Simulation summary

compound & space group & case & functional & remark & result & expt. \\
\hline
Rb₂YScSe₄ & P2/m & - & AM05 & - & computed smallest direct gap 1.581 eV & - \\
Ta₂TiMo₉ & Immm & - & PET-OMat-S (machine-learned potential) & - & transverse speed of sound in a polycrystal 2.822 km/s; elastic Debye temperature 372.9 K & - \\
Li₃AgSi₂O₆ & P2₁ & - & r2SCAN & - & mean electron effective mass 0.56 electron masses & - \\
YNbO4 & C2/m & - & r2SCAN & - & volume 15.3 Å³ per atom & YNbO4 (C2/c): volume 12.22 Å³/atom (diffraction) \\
Ti3Ag & Pm-3n & -3% biaxial strain in the (001) plane & r2SCAN & - & volume 16.1 Å³ per atom & unstrained Ti3Ag (P4/mmm): volume 17.31 Å³/atom (diffraction) \\
CsMg₄As₃ & P4/mmm & - & LDA & doubtful: it includes the strain energy of another functional's geometry & formation energy -0.68 eV per atom & - \\
KZnHgGaSe₄ & I4̄ & - & MACE-MPA-0 (machine-learned potential) & - & formation energy -0.58 eV per atom & - \\
Y₂AlGaO₄S₂ & I4mm & - & MACE-MPA-0+D3(BJ) (machine-learned potential) & - & volume 14.9 Å³ per atom & - \\
Hf₂CdC & R3m & - & HSE06 & - & formation energy -0.62 eV per atom & - \\
Ti₄AgInN₂ & P6̄m2 & - & PBEsol & - & resistivity at 300 K 44.7 μΩ cm & - \\
Mg₄RhCu & P4/mmm & - & SevenNet-l3i5 (machine-learned potential) & without LO-TO splitting & highest zone-center phonon frequency 317 cm⁻¹ & - \\
LaBr₂ & R3m & (0001) in-plane biaxial strain of -1.2% & HSE06+D3(BJ) & - & mean Fermi velocity 1.698 10⁵ m/s; energy relative to the unstrained cell 1.864 meV/atom; mean in-plane stress, positive in tension -0.767 GPa & - \\
YPbO₂Cl & I4mm & - & PBEsol & - & elastic constant C33 28.34 GPa; elastic constant C44 4.73 GPa; Poisson's ratio (Hill average) 0.313 & - \\
Fe₄Al₃ & I4/mmm & - & HSE06 & - & density of states within about 0.2 eV of the Fermi level 0.263 states/eV per atom; spin polarisation near the Fermi level -18.72 %; largest spin moment on one atom 3.004 μB & - \\
LaYPdZn & Amm2 & - & MACE-MPA-0 (machine-learned potential) & - & volume 25.0 Å³ per atom & - \\
VGe & P2₁3 & - & PET-MAD-S 1.6 (machine-learned potential) & - & formation energy -0.27 eV per atom & - \\